Computed values

cesium hexachlorocerate(IV) (Cs2CeCl6) in P-3m1, trigonal, (0001) face, thickness t = 18.0 Å by HSE06 => average distance from each atom to its closest neighbor 2.859 angstrom, distance between the top and bottom atomic planes of the slab 15.31 angstrom, shortest interatomic distance 2.594 angstrom
In3Ga9Al12Ge2As22 in P1, triclinic, dopants on nearby sites by HSE06 => calculated electronic gap between occupied and empty levels 0.839 eV
MgMoFe4 in F-43m, cubic, v_Mg⁰ center, supercell size: 24 atoms by r2SCAN (remark: doubtful) => density of states N(E) averaged over approximately EF ± 0.4 eV 0.652 states/eV per atom, spin polarisation near the Fermi level 8.17 %, total spin moment per cell 29.98 μ_B, maximum local spin moment 2.531 μ_B
MgYPdAu, (110) surface slab, approx. thickness 12 Å, Zn instead of the outermost Au by vdW-DF3-opt2 => density of states N(E) averaged over approximately EF ± 0.2 eV 0.634 states/eV per atom
Fe5Ir7 in Cmmm, orthorhombic by r2SCAN (remark: not the ground state) => magnetic moment 1.3 μB per atom
Zr6RuIn in R-3, rhombohedral, (10-10) face, thickness t = 11.7 Å by HSE06 => calculated band gap Eg 0.0 eV
ytterbium trialuminide (YbAl3) in Pm-3m, cubic by LDA (remark: doubtful: it includes the strain energy of another functional's geometry) => heat of formation -0.3 eV/atom; vs experiment: formation enthalpy = -130 kJ/mol (give or take 0.021, by direct calorimetry)
CoCu3Al in I4mm, tetragonal, (110) face, thickness t = 7.5 Å by LDA => density of states N(E) averaged over approximately EF ± 0.2 eV 0.824 states/eV per atom, spin polarisation near the Fermi level -49.25 %, maximum local spin moment 1.626 μ_B
zirconium digermanide (ZrGe2) in P21/m, monoclinic by r2SCAN => density of states N(E) averaged over approximately EF ± 0.4 eV 0.280 states/eV per atom, modulus of rigidity (Hill average) 77.93 GPa, Hill-averaged Young's modulus 191.2 GPa, Poisson's ratio (Hill) 0.227, longitudinal acoustic velocity (polycrystalline average) 5.544 km/s, isotropic aggregate VS 3.296 km/s
Nb3MoRu2 in P4/mmm by LDA => density of states N(E) averaged over approximately EF ± 0.4 eV 0.885 states/eV per atom
HfMoGe in P31m, trigonal, v_Ge⁰ center (next to 3 Hf and 6 Mo), supercell size: 27 atoms by PBEsol => density of states N(E) averaged over approximately EF ± 0.4 eV 0.678 states/eV per atom
AgInBi in Immm, orthorhombic, (100) face, thickness t = 8.3 Å by PBEsol => vacuum work function 4.2 eV
Zr3NbC2N2 in R-3m, rhombohedral, (11-20) face, thickness t = 6.4 Å by HSE12 => density of states N(E) averaged over approximately EF ± 0.2 eV 0.316 states/eV per atom
NbMn8Ru3 in P3m1, trigonal, Mn_Ru⁰ center (next to 12 Mn, 1 Nb and 3 Ru), supercell size: 36 atoms by r2SCAN (remark: doubtful) => average outward displacement of the defect's nearest neighbors -0.003 angstrom, greatest distance moved by any host atom 0.065 angstrom
Ta8W in I4/mmm, tetragonal, (100) face, thickness t = 19.6 Å by HSE06 => density of states N(E) averaged over approximately EF ± 0.2 eV 0.736 states/eV per atom
chalcopyrite CuGaS2 in I-42d, Ti substituting for Ga, 10% Ti by PBEsol+DMFT => largest screened d-shell local moment in the paramagnetic phase 0.993 μ_B, maximum instantaneous local moment of a d shell 1.545 μ_B